When MoCr3O8 (P2/m) is calculated with DFT (PBEsol), the a is 4.514 Å, the unit-cell parameter b is 2.879 Å, the c-axis length is 9.024 Å, the density is 5.381 g/cm³, the nearest-neighbor distance averaged over all atoms is 1.891 Å and the angle β between the conventional lattice vectors a and c is 90.89 °. We ran DFT (PBE) on Mo₃W₅N₈ (No. 12) and found that its a is 9.893 Å, its unit-cell parameter b is 5.710 Å, its c-axis length is 5.767 Å, its density is 13.45 g/cm³, its nearest-neighbor distance averaged over all atoms is 2.183 Å and its angle β between the conventional lattice vectors a and c is 90.02 °. When Au₂CuIn (No. 123) (ε_biax = +1% in the (001) plane) is calculated with DFT (PBE), the a is 4.262 Å, the c-axis length is 3.875 Å, the density is 13.50 g/cm³, the nearest-neighbor distance averaged over all atoms is 2.880 Å, the minimum first-shell distance around Cu is 2.880 Å and the maximum first-shell bond length around copper is 3.014 Å. We ran DFT (PBEsol) on hcp Sc (P63/mmc) (at 1.5 GPa) and found that its a is 3.251 Å, its c-axis length is 5.036 Å, its density is 3.239 g/cm³, its nearest-neighbor distance averaged over all atoms is 3.141 Å, its minimum first-shell distance around Sc is 3.141 Å and its maximum first-shell bond length around scandium is 3.251 Å. In the lab, Sc (hcp (A3), P63/mmc) at ambient pressure shows a = 3.31, c = 5.25 Å. In the lab, Sc (hcp, P63/mmc) at ambient pressure shows a density of 2.985 g/cm³. When La₂NiSnO₆ (No. 123) (P = 6 GPa) is calculated with DFT (PBEsol), the a is 3.909 Å, the c-axis length is 7.894 Å, the density is 7.586 g/cm³ and the nearest-neighbor distance averaged over all atoms is 2.077 Å. We ran DFT (PBEsol) on HfZrTi₂Si₄ (No. 6) (ε_biax = +2% in the (010) plane) and found that its a is 5.223 Å, its unit-cell parameter b is 3.638 Å, its c-axis length is 6.801 Å, its density is 6.139 g/cm³, its nearest-neighbor distance averaged over all atoms is 2.530 Å and its minimum first-shell distance around Zr is 2.703 Å. We ran DFT (PBE) on β-Si3N4 (P63/m) and found that its a is 7.664 Å, its c-axis length is 2.926 Å, its density is 3.130 g/cm³, its nearest-neighbor distance averaged over all atoms is 1.745 Å, its minimum first-shell distance around N is 1.743 Å and its maximum first-shell bond length around nitrogen is 1.749 Å. Experiment gives it a = 7.602, c = 2.906 Å (150 K, diffraction) and a density of 3200 kg/m³ (β). When NbSi₅C₆ (No. 156) is calculated with DFT (PBE), the a is 3.130 Å, the c-axis length is 15.73 Å, the density is 3.800 g/cm³ and the nearest-neighbor distance averaged over all atoms is 1.916 Å. We ran PBE+D3(BJ) on W2MoS5Se (Cm) (-2% uniaxial strain along [010]) and found that its a is 12.39 Å, its unit-cell parameter b is 3.115 Å, its c-axis length is 9.558 Å, its density is 7.388 g/cm³, its nearest-neighbor distance averaged over all atoms is 2.409 Å and its minimum first-shell distance around W is 2.392 Å. We ran DFT (PBEsol) on TiNbI6 (Fm-3m) (at 1 GPa) and found that its a is 10.94 Å, its density is 4.574 g/cm³, its nearest-neighbor distance averaged over all atoms is 2.727 Å and its average of the 2 shortest interatomic distances from the I site is 2.736 Å. When MoPF (No. 187) is calculated with rev-vdW-DF2, the a is 2.844 Å, the c-axis length is 12.74 Å, the density is 5.432 g/cm³ and the nearest-neighbor distance averaged over all atoms is 2.384 Å. When c-boron nitride is calculated with DFT (PBE), the a is 3.623 Å, the density is 3.467 g/cm³ and the nearest-neighbor distance averaged over all atoms is 1.569 Å. As measured, BN (F-43m) has a = 3.61 Å (zincblende, 300 K) and a density of 3.48 g/cm³ (cubic, zincblende, theoretical density).